{"formula": "BiSbTe", "sg": "P4/nmm", "xc": "r2SCAN meta-GGA", "average volume per atom [Å3/atom]": 31}
{"formula": "TeS", "sg": "P1", "case": "at a pressure of 1 GPa", "xc": "PET-OMAD-S (machine-learned potential)", "average volume per atom [Å3/atom]": 25}
{"formula": "YCuGeS3", "sg": "P21/m", "xc": "HSE06 hybrid DFT", "average volume per atom [Å3/atom]": 21}
{"formula": "LaCuZn2Si", "sg": "Imm2", "xc": "r2SCAN meta-GGA", "average volume per atom [Å3/atom]": 18}
{"formula": "ZrTiS4", "sg": "C2/m", "xc": "r2SCAN meta-GGA", "average volume per atom [Å3/atom]": 22}
{"formula": "SnGe", "sg": "F-43m", "xc": "DFT (PBEsol)", "average volume per atom [Å3/atom]": 29}
{"formula": "Ga", "sg": "R-3m", "case": "-2.25% biaxial strain in the (0001) plane", "xc": "PET-MAD-S 1.6 (machine-learned potential)", "average volume per atom [Å3/atom]": 21, "experiment": "unstrained Ga (Cmcm): volume = 18.68 Å³/atom (257 K, diffraction)"}
{"formula": "Co5Ni", "sg": "Cmmm", "case": "+1.6% strain applied along the [100] axis", "xc": "DFT (PBEsol)", "average volume per atom [Å3/atom]": 10}
{"formula": "ZrTaPt8", "sg": "Cmmm", "xc": "MACE-MPA-0 (machine-learned potential)", "average volume per atom [Å3/atom]": 16}
{"formula": "TaW3Cu2", "sg": "Cmmm", "case": "+1.5% uniaxial strain along [010]", "xc": "r2SCAN meta-GGA", "average volume per atom [Å3/atom]": 15}
{"formula": "AlB2-type BaGa2", "xc": "r2SCAN meta-GGA", "average volume per atom [Å3/atom]": 29}
{"formula": "Pb2CdSnTe4", "sg": "P4/mmm", "case": "P4mm order with 57% unlike pairs", "xc": "PET-MAD-S 1.6 (machine-learned potential)", "average volume per atom [Å3/atom]": 33}
{"formula": "ordered Sr0.5Ca0.5AgO2", "sg": "C2/c", "xc": "SevenNet-0+D3(BJ) (machine-learned potential)", "average volume per atom [Å3/atom]": 14}
{"formula": "IrMoO5", "sg": "Amm2", "case": "at a pressure of 2 GPa", "xc": "r2SCAN meta-GGA", "average volume per atom [Å3/atom]": 13}
{"formula": "Fe5Pb", "sg": "P-3m1", "case": "spin polarisation off", "xc": "DFT (PBEsol)", "average volume per atom [Å3/atom]": 12}
{"formula": "KIrSe2", "sg": "R-3m", "xc": "HSE06 hybrid DFT", "average volume per atom [Å3/atom]": 23}
{"formula": "Ag2CuF4", "sg": "Cmce", "case": "+1% isotropic strain within the (001) plane", "xc": "r2SCAN meta-GGA", "average volume per atom [Å3/atom]": 15}
{"formula": "cubic Laves phase PuPt2", "xc": "MACE-MPA-0 (machine-learned potential)", "average volume per atom [Å3/atom]": 19, "experiment": "volume = 18.53 Å³/atom (diffraction)"}
{"formula": "MgLiCuGeSTe3", "sg": "P1", "xc": "HSE06 hybrid DFT", "average volume per atom [Å3/atom]": 27}
{"formula": "Ta3Ni4Cu", "sg": "Pmmm", "xc": "r2SCAN meta-GGA", "average volume per atom [Å3/atom]": 13}
{"formula": "Mg2Pb5S5Se2", "sg": "Cm", "case": "-3% strain applied along the [010] axis", "xc": "DFT (PBEsol)", "average volume per atom [Å3/atom]": 24}
{"formula": "HgGa4As4Se", "sg": "R3m", "xc": "PET-OMAD-S+D3(BJ) (machine-learned potential)", "average volume per atom [Å3/atom]": 23}
{"formula": "FeNi9Zn2", "sg": "P4/mmm", "case": "at a pressure of 7.5 GPa", "xc": "PET-OMat-S (machine-learned potential)", "average volume per atom [Å3/atom]": 11}
{"formula": "Sn2Pb3S2Se3", "sg": "R3m", "xc": "DFT (PBEsol)", "average volume per atom [Å3/atom]": 26}